DFT results

[PET-MAD-S 1.6 (machine-learned potential)] LiAgGa2S4 [I-4]: volume = 20.8 Å³ per atom
[HSE06] Co2ZnGe2 [P-3m1]: volume = 13.1 Å³ per atom
[PET-MAD-S 1.6+D3(BJ) (machine-learned potential)] carbon disulfide [#167], external pressure of 8 GPa: volume = 17.8 Å³ per atom
[HSE06+D3] F [R-3m] (remark: doubtful: two programs disagree under rVV10): volume = 15.8 Å³ per atom
[HSE06] Ruddlesden-Popper Ba₂ZrO₄ [#139]: volume = 16.8 Å³ per atom; vs measured: volume 17.16 Å³/atom (diffraction)
[HISS] Rb₂MoCl₄Br₂ [#139]: volume = 31.0 Å³ per atom
[r2SCAN] Ca₄SbCl₅ [#71]: volume = 28.1 Å³ per atom
[optB88-vdW] ScGa₂AlN₄ [#115], ε_biax = -3% in the (110) plane: volume = 11.8 Å³ per atom